First-principles data

Formula	Symmetry	Case	Method	Remark	Result	measured
(1 1 0) SnAuCa$_{4}$N$_{2}$ surface	Amm2	5.7 Å thick layer	MACE-MPA-0 (machine-learned potential)	-	surface energy 0.79 J m⁻²	-
(1 1 0) MnCrVGe surface	F$\bar{4}$3m	6.1 Å thick layer	r²SCAN+rVV10	doubtful	work function φ 4.73 eV	-
AlNiScO$_{4}$	Imma	point defect V$_{O}$[0] (4-fold site), 28-atom supercell	DD-r²SCANH	not the ground state	theoretical maximum gap around the Fermi energy 3.012 eV; theoretical energy gap between occupied and unoccupied states 3.012 eV; cell spin magnetic moment 8 μB; largest single-site spin moment (m$_{max}$) 1.756 μB	-
M'-TaYO$_{4}$	-	-	B3LYP	-	theoretical maximum gap around the Fermi energy 5.926 eV; theoretical energy gap between occupied and unoccupied states 5.926 eV	optical gap 5.1 eV (at an unstated temperature, from absorption and luminescence, on a powder)
TaCuRb$_{2}$Se$_{4}$	P$\bar{1}$	point defect Cd$_{Cu}$, site fraction 1/4	N12	doubtful: it includes the strain energy of another functional's geometry	energy of substitution 1.41 eV	-
AlCr$_{3}$Mn$_{2}$S$_{8}$	R$\bar{3}$m	point defect V$_{S}$[0] (next to 1 Al, 2 Cr and 1 Mn), 28-atom supercell	vdW-DF-cx	doubtful: the moment doesn't fit the electron count, so bands are partly filled on this k-mesh	cell spin magnetic moment 1.565 μB; largest single-site spin moment (m$_{max}$) 4.671 μB	-
rhombohedral La2ZnCrO6	R-3	Al replacing Zn, substitution level 1/4	MVS	-	cell spin magnetic moment 9 μB; largest single-site spin moment (m$_{max}$) 2.504 μB	-
IrTaSi	P2$_{1}$/m	point defect Bi$_{Si}$ (next to 5 Ir and 4 Ta), site fraction 1/12	HSE12s	-	electronic density of states near the Fermi level (within about 0.4 eV) 0.257 states/eV per atom	-
(0 0 1) TiMgO$_{3}$ surface	P$\bar{1}$	10.1 Å thick layer	mTASK	-	electron affinity χ 2.26 eV	-
CaSn2Te3	P-3m1	(11-20) surface, 6.7 Å film	HISS	doubtful: it includes the strain energy of another functional's geometry	surface energy 0.50 J m⁻²	-
(1 1 0) Al$_{2}$AgCo surface	Fm$\bar{3}$m	4.2 Å thick layer	WC	doubtful: it includes the strain energy of another functional's geometry	surface energy 1.38 J m⁻²	-
TaB	Cmcm	Cl substituting for B, 12.5% Cl	HSE06 hybrid DFT	-	electronic density of states near the Fermi level (within about 0.4 eV) 0.244 states/eV per atom	-
ordered Cd$_{0.375}$Zn$_{0.625}$Se	Pmm2	point defect Zn$_{Cd}$[0] (site 2 of 3), supercell size: 32 atoms, reference: pure elements	PET-OMAD-S (machine-learned potential)	-	defect formation energy -0.23 eV	-
SnAuLaCa	F$\bar{4}$3m	point defect Au$_{La}$[0], supercell size: 32 atoms, reference: pure elements	DFT (PBEsol)	doubtful	defect formation energy 1.77 eV	-
(1 1 0) MoTiC surface	I4$_{1}$md	7.5 Å thick layer	BEEF-vdW	doubtful: it includes the strain energy of another functional's geometry	surface energy 2.83 J m⁻²	-
Al$_{3}$NiCoRh	P4mm	-	MACE-MPA-0 (machine-learned potential)	-	isotropic shear modulus μ (Hill approximation) 94.34 GPa; Hill Young's modulus E$_{H}$ 242.2 GPa; elastic stiffness coefficient c$_{11}$ 280.5 GPa; elastic stiffness coefficient c$_{12}$ 141.5 GPa; elastic stiffness coefficient c$_{13}$ 140.8 GPa; elastic stiffness coefficient c$_{33}$ 270.1 GPa	-
ordered W$_{0.625}$Mo$_{0.375}$	R32	-	DFT (PBEsol)	-	isotropic shear modulus μ (Hill approximation) 129.1 GPa; Hill Young's modulus E$_{H}$ 338.8 GPa; elastic stiffness coefficient c$_{11}$ 463.6 GPa; elastic stiffness coefficient c$_{12}$ 199.9 GPa; elastic stiffness coefficient c$_{13}$ 239.6 GPa; elastic stiffness coefficient c$_{33}$ 422.3 GPa	-
CuCaF$_{5}$	P$\bar{1}$	point defect Eu$_{Ca}$, site fraction 1/4	DFT (PBEsol)	not the ground state	average nearest-neighbor distance at the 7-coordinate dopant site 2.277 angstrom	-
Y$_{4}$CBi$_{2}$	Fmmm	-	r2SCAN meta-GGA	-	electronic density of states near the Fermi level (within about 0.4 eV) 0.680 states/eV per atom	-
CuK$_{2}$RbCs$_{2}$Sb$_{2}$	R$\bar{3}$m	point defect V$_{Cu}$[0], supercell size: 32 atoms, reference: pure elements	DFT-LDA	doubtful: it includes the strain energy of another functional's geometry	defect formation energy 0.65 eV	-
PtTaSe$_{5}$	Cmcm	two-dimensional crystal, 1 monolayer	r2SCAN meta-GGA	doubtful: it includes the strain energy of another functional's geometry	heat of formation -0.59 eV/atom	-
RbCaCl3	I4/mcm	(100) surface, 14.7 Å film	DFT (PBEsol)	-	electron affinity χ 2.14 eV	-
Zn$_{4}$Ba$_{3}$Si$_{4}$	Immm	point defect Zn$_{i}$[0], 33-atom supercell	optPBE-vdW	-	electronic density of states near the Fermi level (within about 0.4 eV) 0.315 states/eV per atom	-
(11$\bar{2}$0) Al$_{3}$GaBAs$_{5}$ surface	R3m	3.9 Å thick layer	HSE06 hybrid DFT	-	VBM depth below vacuum 5.86 eV	-
(10$\bar{1}$0) AgLuTe$_{2}$ surface	P$\bar{3}$m1	11.1 Å thick layer	PET-OMAD-S (machine-learned potential)	-	surface energy 0.41 J m⁻²	-
ZnHf$_{4}$N$_{2}$	P2$_{1}$/m	-	r2SCAN meta-GGA	-	electronic density of states near the Fermi level (within about 0.4 eV) 0.294 states/eV per atom	-
CdHgGeTe4	C2	-	r2SCAN meta-GGA	-	reciprocal of the direction-averaged inverse hole effective mass 0.238 m_e; Hg$_{2}$GeTe$_{4}$–Cd$_{2}$GeTe$_{4}$ mixing energy (I$\bar{4}$2m endmembers as reference) 1.239 meV per atom	-
MgSi2O5	Cmcm	-	DFT (PBEsol)	-	volume 9.5 Å³ per atom	-
Zn$_{4}$Ag$_{8}$Sc	C2/m	-	TM	-	electronic density of states near the Fermi level (within about 0.4 eV) 0.436 states/eV per atom	-
TaNb7As3P5	C2	neutral Nb vacancy (site 1 of 4), 32-atom cell, from the pure elements	r²SCAN+SOC	-	defect formation energy 4.28 eV	-
(0 1 0) Pd$_{4}$Pt$_{5}$ surface	Immm	16.5 Å thick layer	vdW-DF-cx	doubtful: it includes the strain energy of another functional's geometry	surface energy 2.59 J m⁻²	-
(1 1 0) AuRu$_{2}$Sc$_{3}$ surface	P4/mmm	9.2 Å thick layer	DFT (PBEsol)	-	theoretical band gap 0.00 eV	-